DFT results

Q: What does PET-MAD-S 1.6+D3(BJ) (machine-learned potential) give for AlIn₅P₆ (No. 6)?
A: The Voigt–Reuss–Hill shear modulus is 32.27 GPa and the VRH Young's modulus is 83.74 GPa.

Q: What does PBE give for CsCu2Br3 (Cmcm)?
A: The crystallographic density Dx is 4.414 g cm⁻³, the average nearest-neighbor distance ⟨dNN⟩ is 2.698 Å, the unit-cell edge length a is 9.864 Å, the lattice parameter b is 13.26 Å, the lattice constant c is 5.748 Å and the average first-shell bond length around the Br site is 2.514 Å.
Experimentally, it has a = 9.871, b = 12.348, c = 5.813 Å (diffraction, on the paper's own axes).